Computed values

At the r2SCAN+U level, Pb2MnTeO6 (Fm-3m) shows a volume of 13.3 Å³/atom.
At the r²SCAN level, full-Heusler LuNi2Sn shows a density of 10.70 g/cm³, an energy above competing phases of 33 meV/atom, a cohesive energy of 4.70 eV/atom and a states at Fermi level of 0.59 per eV per atom.
According to r²SCAN, Bi2S11 (Pmn21) (no spin) has a formation energy of -0.10 eV/atom.
According to r²SCAN, Ca4In2Te5 (R-3m) has a volume of 32.6 Å³/atom.
At the vdW-DF3-opt2 level, LiBaScSe3 (C2/m) shows a volume of 24.9 Å³/atom.
According to r2SCAN+rVV10, Rb2CO3 (Pnma) has a formation energy of -1.93 eV/atom. Experiment gives Rb2CO3 (β) a formation enthalpy of -269.6 kcal/mol (298 K).
At the r2SCAN+U level, FeV2O6 (C2/c) shows a formation energy of -2.19 eV/atom. Experimentally, FeV2O6 (phase not stated) has a formation enthalpy of -1899 kJ/mol (298 K).
At the GGA-PBEsol level, CsCl-type NdCd (remark: 4f levels left out) shows a theoretical band gap of 0.00 eV.
At the r²SCAN level, Ba2SiS4 (Pnma) shows an electronic permittivity by r2SCAN of 4.78.
At the r2SCAN+rVV10 level, Hg2NBr (P63/mmc) shows a density of 7.67 g/cm³, an energy above competing phases of 391 meV/atom and a cohesive energy of 1.81 eV/atom.
At the r²SCAN level, Li2PbO2 (Pmn21) (no spin) shows a formation energy of -1.66 eV/atom.
According to HSE, YBiO2Cl2 (P4mm) has a theoretical least direct gap of 4.05 eV.
At the r²SCAN level, CsSb (P3121) shows an electronic permittivity by r2SCAN of 6.44.
According to PBEsol, harmonic, ZnAl2S4 (Pc) has a lowest optical phonon at Γ (negative if imaginary) by PBEsol of 75 cm⁻¹, a highest phonon at Γ without the LO shift by PBEsol of 468 cm⁻¹, a lowest phonon among the waves that double the cell (negative if imaginary) by PBEsol of 54 cm⁻¹, a most imaginary phonon (negative, or 0 if there is none) by PBEsol of 0 cm⁻¹, a top of the phonon spectrum by PBEsol of 496 cm⁻¹ and a mean phonon frequency by PBEsol of 261 cm⁻¹.
At the GGA-PBE level, NH4Br (P4/nmm) shows a density of 2.13 g/cm³, an energy above competing phases of -239 meV/atom and a cohesive energy of 3.16 eV/atom. In the lab, NH4Br (cubic, Pm-3m) shows a density of 2.436 g/cm³ (single crystal, 298 K).
According to r²SCAN, ordered Rb0.5K0.5O (P-62m) (remark: the crystal is unstable) has an energy to give off O2 of 2.14 eV per molecule.
At the GGA-PBEsol level, CsLiSO4 (F-43m) shows a formation energy of -1.98 eV/atom.
According to r²SCAN, LiAlSiO4 (Pc) has a static dielectric constant of 5.1. As measured, LiAlSiO4 (β-eucryptite) has a static permittivity of 5.5 (ceramic, 99% dense, sintered with 3% Li2O-GeO2 glass).
According to r²SCAN, BaAlSiN3 (Cc) has a volume of 12.7 Å³/atom.
At the r²SCAN level, Tl2SnCl6 (Fm-3m) shows a volume of 28.0 Å³/atom. In experiments on Tl2SnCl6 (Fm-3m), the volume is 27.53 Å³/atom (diffraction).
At the r2SCAN0 level, RaSr2Cl6 (Immm) shows a magnetic moment of 0.00 μB/atom.
At the G0W0 from r2SCAN level, BaSr3O4 (Pm-3m) shows a theoretical excess of the least direct gap over the band gap by G0W0, before the exciton of 0.00 eV.
According to HSE, Cu2ZnSiSe4 (I-4) has a formation energy of -0.56 eV/atom.
At the r²SCAN level, Re2O5(OH) (Amm2) shows a formation energy of -1.59 eV/atom.